Calculated properties

When Fe2VS3 in C2/c is calculated with DFT (r2SCAN), the largest atomic moment is 3.23 μB, the magnetisation is 0.00 T, the size of the spin polarisation at Fermi level is 0.0 % and the lead of parallel spins over the best other order is -145 meV per magnetic atom.
When Ag<sub>2</sub>MnTeO<sub>6</sub> in P-31c, trigonal is calculated with DFT (PBE), the net moment is 0.00 μB/atom.
We ran DFT (r2SCAN) on KNa<sub>2</sub>AuO<sub>2</sub> in Pnnm, orthorhombic and found that its volume is 17.9 Å³/atom. When it is measured, the volume is 18.71 Å³/atom (diffraction).
When Sc<sub>2</sub>FeH<sub>2</sub> in I4/mmm, tetragonal (no spin) is calculated with DFT (r2SCAN), the volume is 11.5 Å³/atom.